Computed values

compound	space group	case	functional	remark	result	experimental value
tetragonal UFeGa5	I4/mmm	-	DFT (PBEsol)	doubtful: the cells may differ in a second way, such as a distortion that only some of them made, so their differences needn't come from the stated change	magnetization M 0.02 μB per atom	-
trigonal Ag2CeN2	P-3m1	(0001)-plane biaxial strain: +2.4%, cell clamped out of plane	DFT (PBEsol)	-	electronic density of states near the Fermi level (within about 0.2 eV) 0.157 states/eV per atom; strain energy 16.09 meV per atom; average in-plane normal stress (+ tensile, − compressive) 7.341 GPa	-
USn3	P4/mmm	-	MACE-MPA-0 (machine-learned potential)	-	volume per atom 25.2 Å3/atom	USn3 (Pm-3m): volume = 24.49 Å³/atom (diffraction)
Zr4WC4	I4/m	-	DFT (r2SCAN)	-	ΔHf -0.82 eV atom⁻¹	-
rutile MgF2	P42/mnm	-2% biaxial strain in the (001) plane	optB88-vdW	doubtful: the differences between the cells may be largely numerical noise or rounding; without LO-TO splitting	top zone-centre optical mode 535 cm^-1	unstrained MgF2 (P42/mnm): highest zone-centre phonon = 515 cm⁻¹ (polarized Raman scattering at room temperature)
tetragonal AgYF4	P4/mmm	-	DFT (PBEsol)	doubtful	directionally averaged hole effective mass (harmonic mean) 7.588 mₑ	-
Ti4Se3Te5	-	free-standing 2D crystal, in the Zr4Se3Te5 lattice	DFT (PBEsol)	-	electronic density of states near the Fermi level (within about 0.2 eV) 0.446 states/eV per atom	-
tetragonal Ru2NiAl3	P4/mmm	-	LAK	-	calculated bandgap energy 0.00 eV	-